Calculated properties

Zinc replacing manganese (site 2 of 2) in Rb2Mn3O4 (P-1, no. 2) (1 in 12) was studied in PBEsol+U (remark: not the ground state), where its calculated width of the largest electronic gap close to E_F equals 0.209 eV and its calculated highest occupied to lowest unoccupied eigenvalue gap equals 0.209 eV.
Hafnium replacing tantalum in TlTaF6 (Fm-3m, no. 225) (1 in 4) was studied in DSH (remark: doubtful: the result may owe much to the strain of another method's geometry), where its calculated width of the largest electronic gap close to E_F equals 5.181 eV and its calculated highest occupied to lowest unoccupied eigenvalue gap equals 0.892 eV.
Germanium replacing gallium in Ga3VO7 (R3m, no. 160) (1 in 9) was studied in HSE06 hybrid DFT (remark: doubtful), where its calculated width of the largest electronic gap close to E_F equals 2.573 eV.
Br substituting for Cl in Cs2MgMnCl6 (I4/mmm) (1 in 18) was studied in HSE12, where its calculated width of the largest electronic gap close to E_F equals 5.083 eV, its calculated highest occupied to lowest unoccupied eigenvalue gap equals 5.083 eV, its net μ_spin per cell equals 15 Bohr magnetons and its maximum spin magnetic moment on a single atom equals 4.670 Bohr magnetons.
Experimentally, Ba5Nb4O15 (P-3m1) has a band gap of 3.8 eV. Within DD-RSH-CAM, hexagonal perovskite Ba5Nb4O15 is found to have a calculated width of the largest electronic gap close to E_F of 5.083 eV and a calculated highest occupied to lowest unoccupied eigenvalue gap of 5.083 eV.
Within GW (G₀W₀@HSE06), MgGeSn2O6 (R3) is found to have a calculated width of the largest electronic gap close to E_F of 3.802 eV and a calculated highest occupied to lowest unoccupied eigenvalue gap of 3.802 eV.
Within TASK, indium replacing thallium in TlHgGaF6 (P312, no. 149) (25% In) is found to have a calculated width of the largest electronic gap close to E_F of 3.373 eV and a calculated highest occupied to lowest unoccupied eigenvalue gap of 3.373 eV.
Within HSE06 hybrid DFT, M-type GdTaO4 is found to have a calculated width of the largest electronic gap close to E_F of 5.561 eV, a calculated highest occupied to lowest unoccupied eigenvalue gap of 5.561 eV and a maximum spin magnetic moment on a single atom of 6.937 Bohr magnetons.
A neutral S interstitial in BiSF (P63mc) (24-atom cell) was studied in HSE06 hybrid DFT (remark: doubtful: the cells may differ in a second way, such as a distortion that only some of them made, so their differences needn't come from the stated change), where its calculated width of the largest electronic gap close to E_F equals 2.054 eV and its calculated highest occupied to lowest unoccupied eigenvalue gap equals 2.054 eV.
When undoped GaTaO4 (P2/c) is measured, the band gap is 4.61 eV (powder, diffuse reflectance). Within HISS, rhodium replacing tantalum in wolframite-type GaTaO4 (1 in 4) (remark: doubtful) is found to have a calculated width of the largest electronic gap close to E_F of 2.204 eV.
Within DFT-LDA, ordered CdSe0.75Te0.25 (Pc, no. 7) is found to have a calculated width of the largest electronic gap close to E_F of 0.269 eV and a calculated highest occupied to lowest unoccupied eigenvalue gap of 0.269 eV.
Within HSE06 hybrid DFT, a neutral Pb vacancy (site 1 of 2) in SrPb3S4 (Cmmm) (32-atom cell) is found to have a calculated width of the largest electronic gap close to E_F of 1.163 eV and a calculated highest occupied to lowest unoccupied eigenvalue gap of 0.000 eV.
Within HSEsol, Sr2PbO4-type Cd2SnO4 is found to have a calculated width of the largest electronic gap close to E_F of 1.943 eV and a calculated highest occupied to lowest unoccupied eigenvalue gap of 1.943 eV.
Experimentally, RbMnCl3 (phase not stated) has an ordered moment of 4.2 μB (for Mn, 4.2 K, from (102) magnetic line, neutron diffraction). RbMnCl3 (Pm-3m) was studied in HSE06 hybrid DFT, where its calculated width of the largest electronic gap close to E_F equals 5.578 eV, its calculated highest occupied to lowest unoccupied eigenvalue gap equals 5.578 eV and its maximum spin magnetic moment on a single atom equals 4.528 Bohr magnetons.
Within TASK, Na2LiScCl6 (R3, no. 146) is found to have a calculated width of the largest electronic gap close to E_F of 5.187 eV and a calculated highest occupied to lowest unoccupied eigenvalue gap of 5.187 eV.
Within TM, KBa4Bi3O (I4/mcm) is found to have a calculated width of the largest electronic gap close to E_F of 0.817 eV and a calculated highest occupied to lowest unoccupied eigenvalue gap of 0.817 eV.
When undoped In2S3 (I41/amd) is measured, the band gap is 2.1 eV. Gallium replacing indium (site 1 of 3) in In2S3 (I41/amd, no. 141) (1 in 16) was studied in DSH, where its calculated width of the largest electronic gap close to E_F equals 2.129 eV and its calculated highest occupied to lowest unoccupied eigenvalue gap equals 2.129 eV.
When undoped HgS (red HgS, P3121) is measured, the band gap is 2.1 eV. Within r²SCAN+D3(BJ), Au substituting for Hg in cinnabar (HgS) (P3221) (1 in 12) is found to have a calculated width of the largest electronic gap close to E_F of 1.125 eV and a calculated highest occupied to lowest unoccupied eigenvalue gap of 0.000 eV.
ordered Cd2Sn2.5Ge0.5O8 (P-1, no. 2) was studied in WC, where its calculated width of the largest electronic gap close to E_F equals 0.938 eV and its calculated highest occupied to lowest unoccupied eigenvalue gap equals 0.938 eV.
When undoped KCuHfS3 (Cmcm) is measured, the band gap is 1.7 eV (powder, diffuse reflectance). Within AM05, antimony replacing hafnium in KCuHfS3 (Cmcm, no. 63) (1 in 6) is found to have a calculated width of the largest electronic gap close to E_F of 0.880 eV and a calculated highest occupied to lowest unoccupied eigenvalue gap of 0.000 eV.
Within HSE03+SOC, ordered Na2AgP0.5Sb0.5 (Amm2, no. 38) is found to have a calculated width of the largest electronic gap close to E_F of 0.973 eV and a calculated highest occupied to lowest unoccupied eigenvalue gap of 0.973 eV.
Fr2LuAgBr6 (Fm-3m, no. 225) was studied in HSE06 hybrid DFT, where its calculated width of the largest electronic gap close to E_F equals 4.274 eV and its calculated highest occupied to lowest unoccupied eigenvalue gap equals 4.274 eV.
CdBi2PbO6 (R3, no. 146) was studied in WC, where its calculated width of the largest electronic gap close to E_F equals 1.859 eV and its calculated highest occupied to lowest unoccupied eigenvalue gap equals 1.859 eV.
Within HSE06 hybrid DFT, In substituting for Zn in BeZnSi2As4 (I-4) (1 in 4) is found to have a calculated width of the largest electronic gap close to E_F of 1.738 eV and a calculated highest occupied to lowest unoccupied eigenvalue gap of 0.000 eV.
Within HSE06 hybrid DFT, the neutral potassium vacancy in K2ZnPo2 (Ibam, no. 72) (30-atom cell) is found to have a calculated width of the largest electronic gap close to E_F of 1.946 eV and a calculated highest occupied to lowest unoccupied eigenvalue gap of 0.000 eV.
Within DD-RSH-CAM, Mg2Cd2S3Se (R3m) is found to have a calculated width of the largest electronic gap close to E_F of 2.909 eV and a calculated highest occupied to lowest unoccupied eigenvalue gap of 2.909 eV.
Rubidium replacing cesium in Cs2NaErF6 (I4/mmm, no. 139) (1 in 6) was studied in HSE06 hybrid DFT (remark: not the ground state; doubtful: the cell isn't fully relaxed), where its calculated width of the largest electronic gap close to E_F equals 7.557 eV, its calculated highest occupied to lowest unoccupied eigenvalue gap equals 7.557 eV, its net μ_spin per cell equals 9 Bohr magnetons and its maximum spin magnetic moment on a single atom equals 2.961 Bohr magnetons.
HfSnPtSe6 (Cm) was studied in HISS, where its calculated width of the largest electronic gap close to E_F equals 1.669 eV and its calculated highest occupied to lowest unoccupied eigenvalue gap equals 1.669 eV.
Within HISS, gold replacing lithium in LiLa2FeO6 (R-3, no. 148) (1 in 4) (remark: not the ground state; doubtful) is found to have a calculated width of the largest electronic gap close to E_F of 2.682 eV.
As measured, Mg2GeO4 (spinel, Fd-3m) has an optical gap of 5.1 eV (film, spectroscopic ellipsometry). Sulfur replacing oxygen in gamma-Mg2GeO4 (1 in 32) was studied in BLYP, where its calculated width of the largest electronic gap close to E_F equals 2.363 eV and its calculated highest occupied to lowest unoccupied eigenvalue gap equals 2.363 eV.
F substituting for O (4-fold site) in KVS2O8 (R-3) (1 in 32) was studied in HSE06 hybrid DFT (remark: doubtful), where its calculated width of the largest electronic gap close to E_F equals 2.229 eV.
P substituting for Se (next to 2 Mo and 1 Zr) in a sheet of ZrMoSe4 (1 in 24) was studied in HSE06 hybrid DFT (remark: doubtful: a missing or small moment may come from starting with too little spin, or none), where its calculated width of the largest electronic gap close to E_F equals 0.534 eV and its calculated highest occupied to lowest unoccupied eigenvalue gap equals 0.000 eV.